Task: estimate the LDA result for a 2D sheet of Ge2PBr (ε = +2.4% along the shortest lattice translation, zero transverse strain).
Answer: electron effective mass 0.18 m₀

Q: What does SevenNet-0 (machine-learned potential) give for orthorhombic PdGe ([100] axis strained uniaxially by -0.5%)?
A: The mean atomic volume is 17 A^3/atom.
When unstrained PdGe (Pnma) is measured, the volume is 15.75 Å³/atom (diffraction).

Q: What does CHGNet 0.3.0 (machine-learned potential) give for bcc Fe [Im-3m] (-2.4% uniaxial strain along [001])?
A: The total energy per atom referenced to zero strain is 0.152 meV per atom and the uniaxial tensile stress (negative in compression) is -0.348 GPa.

Q: What does SevenNet-0 (machine-learned potential) give for Hf2Zr4CB5 [P3m1, trigonal]?
A: The G_Hill is 89.35 GPa, the modulus of elasticity (Hill average) is 226.8 GPa, the second-order elastic constant C11 is 277.8 GPa, the second-order elastic constant C12 is 88.10 GPa, the second-order elastic constant C13 is 125.8 GPa and the second-order elastic constant C33 is 240.3 GPa.

Task: estimate the r2SCAN result for BaPbNb2O6 [P4/mmm, tetragonal].
Answer: mean atomic volume 14 A^3/atom

Q: What does PET-MAD-S 1.6 (machine-learned potential) give for ZrPtSi [Pnma, orthorhombic]?
A: The lowest zone-center optical phonon frequency (negative if imaginary) is 72.60 cm^-1.

Q: What does HSE03 give for 1T-HfS2 [P-3m1, trigonal] (-2% isotropic strain within the (0001) plane)?
A: The calculated energy band gap is 1.3 eV.
In experiments on unstrained HfS2 (P-3m1), the band gap is 1.96 eV (indirect).

Task: estimate the PW91 result for NiZrF6 [Fm-3m, cubic].
Answer: mean atomic volume 16 A^3/atom

Q: What does PBEsol give for LuAgV4O12 [P-1] (-0.5% biaxial strain in the (001) plane)?
A: The longest O bond length in the first coordination shell is 2.016 angstrom and the strain component in the direction normal to (001) is 0.295 %.

Task: estimate the PBEsol result for wurtzite BeTe.
Answer: bulk modulus B_0 61 GPa
Measurements on BeTe (zinc blende (B3), F-43m) find a bulk modulus of 66.8 GPa (powder, 300 K).

Q: What does rev-vdW-DF2 give for WNbS2Te2 [P3m1]?
A: The mean atomic volume is 23 A^3/atom.

Q: What does AM05 give for BaFCl [P4/nmm, tetragonal]?
A: The calculated energy band gap is 5.8 eV.